When unstrained CV2 (Pbcn) is measured, the volume is 10.99 Å³/atom (diffraction). When CV2 (space group P-3m1) (+1.2% [0001] uniaxial strain) is calculated with PET-MAD-S 1.6 (machine-learned potential), the atomic volume is 10.8 Å³ per atom.